Computed values

r2SCAN meta-GGA gives MgGeN2 (No. 156) a shear modulus (Hill average) of 78.69 GPa, a Young's modulus (Hill average) of 199.7 GPa, an elastic constant C11 of 269.7 GPa, an elastic constant C12 of 98.98 GPa and an elastic constant C13 of 66.91 GPa.
DFT (PBEsol) predicts that β-brass (ZnCu) (Pm-3m) has a volume of 12.3 Å³ per atom. In the lab, ZnCu (Pm-3m) shows a volume of 12.77 Å³/atom (diffraction).
DFT (PBEsol) predicts that GaAl3N4 (No. 8) has a volume of 10.7 Å³ per atom.
DFT (PBEsol) predicts that VCoSi (No. 62) has a lattice constant a of 5.906 Å, a lattice constant b of 3.533 Å, a lattice constant c of 6.770 Å, a density of 6.487 g/cm³ and a mean distance to the nearest neighbour of 2.317 Å. When it is measured, a = 5.941 Å (powder, Guinier X-ray diffraction, on the paper's own axes).
PBE+D3(BJ) gives AgCuS2 (No. 14) (-0.75% biaxial strain in the (001) plane) a density of states within about 0.2 eV of the Fermi level of 0.393 states/eV per atom.
DFT (PBEsol) gives TeSe (No. 139) a calculated band gap of 0.00 eV. Measurements on Se0.5Te0.5 (alloy, P3121) find an optical gap of 0.75 eV (approximate, nominal composition, optical absorption).
GFN1-xTB (tight binding) predicts that HfSi3C4 (P3m1) has a calculated band gap of 1.51 eV.
DFT (PBEsol) gives HfMoN2 (No. 187) a density of states within about 0.2 eV of the Fermi level of 0.373 states/eV per atom.
PBE0 predicts that Ba3Sr3Ge2S2 (P-4m2) (on the lattice of Ba3Sr3Pb2S2) has a calculated smallest direct gap of 0.640 eV.
DFT (PBEsol) predicts that LaPd2Ge2 (No. 139) has a formation energy of -0.89 eV per atom.
PBE0 predicts that rock-salt CaSe (Fm-3m) (+2.4% uniaxial strain along [111]) has a calculated band gap of 3.70 eV. As measured, unstrained CaSe (NaCl structure, Fm-3m) has a band gap of 3.85 eV (2 K, indirect, X-Gamma).
r2SCAN meta-GGA gives Ga2AlN2P (No. 156) (-0.75% biaxial strain in the (0001) plane) a volume of 13.6 Å³ per atom.
PBE+D3(BJ) predicts that TlGaSSe (No. 156) (+2.25% biaxial strain in the (0001) plane, other dimensions held) has an energy relative to the unstrained cell of 6.842 meV/atom and a mean in-plane stress, positive in tension of 1.883 GPa.
SevenNet-0 (machine-learned potential) predicts that GeSc2Te4 (No. 69) has an energy relative to the I-4m2 order of 20.20 meV/atom.
SevenNet-0 (machine-learned potential) gives 4H-Si a lowest optical phonon at the zone centre (negative if imaginary) of 104.7 cm⁻¹.
GFN1-xTB (tight binding) gives luberoite (Pt5Se4) a density of states within about 0.4 eV of the Fermi level of 0.434 states/eV per atom.
PBE+D3(BJ) predicts that CdInS2Br (No. 12) has a mean electron effective mass of 0.49 electron masses.
DFT (PBEsol) predicts that Ni4SiGe3 (No. 6) (+2% uniaxial strain along [010]) (remark: doubtful) has an energy relative to the unstrained cell of 1.279 meV/atom.
HSE06@PBE gives ZnSnO2 (No. 99) a calculated band gap of 2.17 eV.
DFT (PBEsol) predicts that a 2D sheet of SnZrSe4 has a work function of 5.84 eV.
DFT (PBE) predicts that YPd3Ge (No. 99) (+1% biaxial strain in the (001) plane) has a volume of 18.8 Å³ per atom.
RPBE gives ScCu2 (No. 139) (at 10 GPa) a calculated band gap of 0.00 eV.
DFT (PBEsol) gives WAs (No. 109) a density of states within about 0.2 eV of the Fermi level of 0.627 states/eV per atom and a mean Fermi velocity of 4.126 10⁵ m/s.
r2SCAN meta-GGA gives Ni2Cu3 (No. 166) (+3% uniaxial strain along [0001]) (remark: doubtful) a net magnetic moment of 0.14 μB per atom.